DFT results

Cd6ZnS7 (Cm)
functional: GGA-PBEsol
theoretical band gap: 1.09 eV

W2MoSi6 (#21), 16 GPa
functional: HSE
theoretical band gap: 0.33 eV

defect chalcopyrite HgIn2Se4
functional: PBE0@PBE
theoretical band gap: 1.94 eV
measured: band gap = 1.58 eV (experimental column of Table 2)

LiTaO3 (R-3c)
functional: r²SCAN
theoretical band gap: 3.74 eV
measured: LiTaO3 (R3c): band gap = 4.7 eV

InGa3Al2N6 (#8)
functional: HSE06@PBE
theoretical band gap: 3.00 eV

AgAuBr2 (P3m1), at 2 GPa
functional: LDA
theoretical band gap: 0.00 eV

Co3PtGeSi3 (#146)
functional: RPBE
theoretical band gap: 0.00 eV

CrNbO4 (Cmmm), no spin
functional: r²SCAN
theoretical band gap: 0.00 eV
measured: CrNbO4 (alloy, P42/mnm): band gap = 2.39 eV (UV-vis diffuse reflectance)

β-Sn3N4
functional: SCAN
theoretical band gap: 0.43 eV
measured: Sn3N4 (γ, spinel, Fd-3m): band gap = 1.55 eV

zinc-blende GaN (#216), +3% biaxial (110) strain at constant perpendicular cell length
functional: HSE06@PBE
theoretical band gap: 2.43 eV
measured: unstrained GaN (cubic, F-43m): band gap = 3.3 eV

ordered SnS1.5Se0.5 (#44), uniaxial strain ∥ [100]: -2.4%
functional: GLLB-SC
theoretical band gap: 1.26 eV

CaTe (#225), fixed PbTe cell
functional: RPBE
theoretical band gap: 1.91 eV
measured: unstrained CaTe (Fm-3m): optical gap = 4.1 eV

HfZr2TiS8 (#25)
functional: AM05
theoretical band gap: 0.00 eV

Sn4SSeTe2 (#10)
functional: HSEsol
remark: doubtful: the step to a band edge, which was taken from another method's bands, may not hold here
theoretical band gap: 0.00 eV

ordered Co2Si0.75Ge0.25 (#6), AFM, alternating (010) planes
functional: LDA
theoretical band gap: 0.00 eV

TiTaAl4 (#74), uniaxial strain ∥ [010]: +3%
functional: GGA-PBEsol
theoretical band gap: 0.00 eV

Sr2TeO5 (#15)
functional: HSE06@PBE
theoretical band gap: 4.23 eV

Ge2Sb2S2Te3 (#8), 6 GPa
functional: PBE0@PBE
remark: doubtful: the step to a band edge, which was taken from another method's bands, may not hold here
theoretical band gap: 0.78 eV

NbMoS4 (#187), +4.5% biaxial (0001) strain at constant perpendicular cell length
functional: PBE+D3(BJ)
theoretical band gap: 0.00 eV

ZrTiN2O (Cc), -1% biaxial strain in the (001) plane
functional: HSE06+D3(BJ)-ATM
theoretical band gap: 2.78 eV

ZnSe, +3% biaxial (111) strain at constant perpendicular cell length
functional: GW (G₀W₀@PBE)
theoretical band gap: 1.70 eV
measured: unstrained ZnSe (zincblende, F-43m): band gap = 2.7 eV (298 K)

PbTi2SnO6 (#99)
functional: r²SCAN
theoretical band gap: 1.14 eV

HfSn3S8 (#10), (001) in-plane biaxial strain of +1%
functional: HSE06@PBE
theoretical band gap: 0.86 eV

Ag6Cu6Sn3Sb (Pmm2)
functional: GGA-PBEsol
theoretical band gap: 0.00 eV